Computed values

Crystal  Space group  Theory  Remark  Result  expt.
F-43m AlP(110)/I-42d CuAlSe2(110) heterojunction  -  r²SCAN+rVV10 with HSE06 band edges  this method missed its lab check  conduction offset (film less substrate) -0.42 eV  -
KTaO3–CaSnO3 heterointerface (substrate: KTaO3(001))  -  a dielectric-dependent hybrid with spin–orbit coupling  this method failed a lab check: barrier for electrons  electron barrier from the first layer into the second 0.436 eV  -
I41/amd Mo2N(100) deposited on Pnma GeSe(100)  -  r²SCAN+rVV10  this method failed a lab check: work of separation  work of separation 1.53 J/m²  -
SrTiO3  Pm-3m  r2SCAN meta-GGA  a coarse k-mesh leaves it low  electronic permittivity 5.6  electronic permittivity 5.1 (cubic perovskite, single crystal, ellipsometry)
Fm-3m SrS(100)/Fm-3m HfO2(111) heterojunction  -  r²SCAN+rVV10 with HSE06 band edges  -  valence offset (film less substrate) 1.65 eV; conduction offset (film less substrate) -0.37 eV  -
TiAl2/β-Ga2O3(010) Schottky contact  -  r²SCAN with HSE06 band edges  this method failed its lab check  electron barrier 0.00 eV; hole barrier 4.18 eV  -
Ca/ZnSe(001) Schottky contact  -  r2SCAN meta-GGA  -  interface energy -4.62 J/m²  -
I41/amd Sn(110) deposited on I4/mcm CuAl2(110)  -  r²SCAN+rVV10  -  work of separation 1.67 J/m²; shortest distance across 2.61 Å; contact potential 0.06 eV  -
Ta5Si3/SiGe(100) Schottky contact  -  r²SCAN with HSE06 band edges  -  electron barrier 0.68 eV; hole barrier 0.36 eV  -
C49-TiSi2/CdTe(001) Schottky contact  -  r²SCAN with HSE06 band edges  this method failed a lab check: a barrier's change between two contacts on one III–V crystal; this method failed a lab check: a barrier's change between two nitrides or other such compounds on Si or Ge  electron barrier 0.37 eV; hole barrier 0.87 eV  -
Fd-3m Si(111)/Pnma SrY2O4(001) heterojunction  -  r²SCAN+rVV10 with HSE06 band edges  -  valence offset (film less substrate) 2.50 eV; conduction offset (film less substrate) -1.68 eV  -
R-3m MgAl2Se4(0001)/P63/mmc InGaO3(0001) heterojunction  -  r²SCAN+rVV10 with HSE06 band edges  -  valence offset (film less substrate) 2.45 eV; conduction offset (film less substrate) 1.11 eV  -
Pca21 Bi2MoO6(110) deposited on P42/mnm MgH2(100)  -  r²SCAN+rVV10  -  work of separation 0.71 J/m²; shortest distance across 1.94 Å  -
Pm-3m ScAl3(100) deposited on R-3m CaCN2(01-12)  -  r²SCAN+rVV10  this method failed a lab check: work of separation  work of separation 0.72 J/m²  -
crystalline IrNi deposited on a-HfSiO4  -  r2SCAN meta-GGA  a learned potential made the glass  work function of the parted electrode 5.325 eV; unrelaxed work of separation 1.001 J/m²  -
Fm-3m PbS(100)/P21/c XeF3(11-1) heterojunction  -  r²SCAN+rVV10 with HSE06 band edges  -  valence offset (film less substrate) 3.52 eV  -
CeO2(111) with a La(001) overlayer  -  r²SCAN+rVV10  this method failed its lab check  work of separation 2.36 J/m²; work of adhesion (at most twice the metal's surface energy) 1.68 J/m²; contact angle 0 degrees  -
monolayer PtSTe stacked on monolayer ZrSeS  -  r²SCAN+rVV10 with HSE06 band edges  unreliable, as it has next to no gap  electron barrier from the lower sheet into the upper 0.920 eV  -
PdCoO2/3C-SiC(110) Schottky contact  -  r²SCAN with HSE06 band edges  this method failed its lab check  electron barrier -0.07 eV; hole barrier 2.29 eV  -
PtGa2/diamond(110) Schottky contact  -  r2SCAN meta-GGA  -  interface energy 4.09 J/m²  -
F-43m ZnS(110) with a P4/mmm MnIr(112) overlayer  -  r²SCAN+rVV10 with HSE06 band edges  this method failed a lab check: a barrier's change between two metals on one substrate  electron barrier 1.63 eV; hole barrier 1.78 eV  -
P21/c Ca3WO6(10-1) deposited on F-43m CdTe(110)  -  r²SCAN+rVV10  -  work of separation 0.53 J/m²; shortest distance across 2.21 Å; interface dipole -0.75 eV  -
monolayer WS2 stacked on monolayer PtTe2  -  r²SCAN+rVV10 with HSE06 band edges  this method failed a lab check: barrier for holes  hole barrier from the lower sheet into the upper 1.260 eV  -
Sb/SiGe(110) Schottky contact  -  r²SCAN with HSE06 band edges  -  electron barrier 0.63 eV; hole barrier 0.40 eV  -